| crystal | space group | case | method | calculated band gap [eV] | measured |
|---|---|---|---|---|---|
| LuScInN3 | Imm2 | - | PW91 | 1.13 | - |
| Mg₃P₂ | P3̄m1 | +1% biaxial strain in the (0001) plane, other dimensions held | PBE+D3 | 1.20 | unstrained Mg3P2 (Ia-3): band gap = 1.6 eV (approximate value) |
| InAlAsP | P3m1 | - | SCAN | 1.01 | - |
| Ba2In2O5 | Ima2 | - | HSE06@PBE | 2.26 | optical gap = 2.94 eV (at an unstated temperature, by diffuse reflectance spectroscopy, on a polycrystal) |
| Nb2WMo2 | I4/mmm | -1.5% uniaxial strain along [100] | DFT-PBEsol | 0.00 | - |
| Mo4Se5Te3 | P3m1 | - | HSE06@PBE | 0.84 | - |
| PbMgSSe | P4/mmm | - | LAK | 0.15 | - |
| H | I4/mmm | +1.2% uniaxial strain along [001] | DFT-HSE06 | 10.39 | unstrained H2 (P63/mmc): band gap = 14.5 eV (vacuum-ultraviolet absorption) |
| clinopyroxene CaMgSi₂O₆ | - | +0.75% uniaxial strain along [010] | PBE0@PBE | 7.51 | - |
| TiWO₅ | Pmn2₁ | - | DFT-PBEsol | 0.89 | - |
| AlB2N3 | P63mc | +0.5% biaxial strain in the (0001) plane | DFT (LDA) | 3.68 | - |
| CdZnO₂ | Cm | Cm order with 50% unlike pairs | DFT (LDA) | 0.00 | - |